Calculated properties

Ge₂Si (Cmcm, #63); DFT-PBEsol; cell volume per atom 22.5 Å³ per atom
Ag₂Ga₂SeS₃ (P1, #1); DFT-PBEsol; cell volume per atom 21.7 Å³ per atom
W (Fm-3m, #225); EAM (force field); cell volume per atom 17.5 Å³ per atom [experiment: W (Im-3m): volume 15.85 Å³/atom (298 K, diffraction)]
tetragonal Ru₂Si₃, ε_biax = -0.75% in the (001) plane; DFT-PBEsol; cell volume per atom 13.5 Å³ per atom [experiment: unstrained Ru2Si3 (P-4c2): volume 13.47 Å³/atom (diffraction)]
TaNb₂C₃ (Amm2, #38); optB88-vdW; cell volume per atom 11.7 Å³ per atom
α-GeSe; DFT (LDA); cell volume per atom 21.3 Å³ per atom [experiment: volume 22.57 Å³/atom (diffraction)]
ScNbO₄ (Cmmm, #65), +0.75% [100] uniaxial strain; MACE-MPA-0 (machine-learned potential); cell volume per atom 12.4 Å³ per atom
CuNi₂O₄ (Fd-3m, #227); CHGNet 0.3.0 (machine-learned potential); cell volume per atom 10.0 Å³ per atom
cubic perovskite SrZrO₃; MACE-MPA-0+D3(BJ) (machine-learned potential); cell volume per atom 14.5 Å³ per atom [experiment: SrZrO3 (Pnma): volume 13.79 Å³/atom (diffraction)]
ZrO2 (P42/nmc); PET-OMat-S+D3(BJ) (machine-learned potential); cell volume per atom 11.3 Å³ per atom [experiment: volume 11.16 Å³/atom (diffraction)]
2H-AgInO₂ (P6₃/mmc, #194), ε_biax = -2% in the (0001) plane; DFT (LDA); cell volume per atom 13.9 Å³ per atom [experiment: unstrained AgInO2 (R-3m): volume 14.63 Å³/atom (diffraction)]
Mn6OsPtN2 (P4/mmm); DFT-PBE (remark: doubtful); cell volume per atom 11.6 Å³ per atom
Pb₂Ir₂O₅ (P4/mmm, #123); MACE-MPA-0 (machine-learned potential); cell volume per atom 14.0 Å³ per atom
Rb₂Au₂I₅Cl (Cm, #8); DFT (r2SCAN); cell volume per atom 39.9 Å³ per atom
ScSbSe₂Te (R3m, #160), ε_biax = +0.8% in the (0001) plane; PBE+D3(BJ); cell volume per atom 26.6 Å³ per atom
AlCu (Pmmn, #59); DFT-PBE; cell volume per atom 13.7 Å³ per atom [experiment: AlCu (C2/m): volume 14.03 Å³/atom (diffraction)]
zinc-blende SiGe, ε_biax = -1% in the (001) plane; GFN1-xTB (tight binding); cell volume per atom 22.9 Å³ per atom
fcc Pb; EAM (force field); cell volume per atom 30.3 Å³ per atom [experiment: volume 30.32 Å³/atom (diffraction)]
Ca₃Cu₂O₄Cl₂ (I4/mmm, #139), ε_biax = +1% in the (001) plane; DFT (LDA); cell volume per atom 13.5 Å³ per atom
Ba₂SiN₂Cl₂ (C2/m, #12); r²SCAN+rVV10; cell volume per atom 25.8 Å³ per atom
Sn₂SO₅ (C2/m, #12); SCAN; cell volume per atom 14.4 Å³ per atom
Sc₃InN₄ (P4/mmm, #123); PET-MAD-S 1.6 (machine-learned potential); cell volume per atom 11.6 Å³ per atom
Ge2STe (P4/nmm), at 3 GPa; DFT (LDA); cell volume per atom 21.3 Å³ per atom
Nb2V2CN3 (Imm2), +1.5% uniaxial strain along [001]; DFT-PBEsol; cell volume per atom 9.8 Å³ per atom